[SCAN] SrGa₂ (P6/mmm), -4.5% uniaxial strain along [1-100]: average volume per atom = 25 A^3/atom
[DFT (PBEsol)] cubic perovskite SrFeO3 (Pm-3m): average volume per atom = 11 A^3/atom
[PET-MAD-S 1.6 (machine-learned potential)] TaNb₃C₄ (Cmmm): average volume per atom = 11 A^3/atom
[DFT (r2SCAN)] VHfTa2Si2 (Amm2), at 6 GPa: average volume per atom = 16 A^3/atom
[DFT (PBEsol)] CuCd4As3 (P-6m2), at 2 GPa: average volume per atom = 20 A^3/atom
[DFT (r2SCAN)] WMoN₂ (Cc), -3% biaxial strain in the (001) plane: average volume per atom = 10 A^3/atom
[PET-OMAD-S (machine-learned potential)] NbW3O8 (Cmmm), +3% uniaxial strain along [001] (remark: doubtful: the cells may differ in a second way, such as a distortion that only some of them made, so their differences needn't come from the stated change): average volume per atom = 11 A^3/atom
[DFT-LDA] MnNi (P6̄m2) (remark: not the ground state; doubtful): average volume per atom = 10 A^3/atom [observed: MnNi (P4/mmm): volume = 11.89 Å³/atom (diffraction)]
[DFT (PBEsol)] CoNi₄Cu₅ (P6̄m2) (remark: doubtful): average volume per atom = 11 A^3/atom
[PET-MAD-S 1.6 (machine-learned potential)] B2 NiAl (Pm-3m): average volume per atom = 12 A^3/atom [observed: volume = 11.96 Å³/atom (diffraction)]
[MACE-MPA-0 (machine-learned potential)] Cu₂InAlO₄ (P3̄m1): average volume per atom = 12 A^3/atom
[MS2] Ni₅CuSn₆ (P3̄m1): average volume per atom = 17 A^3/atom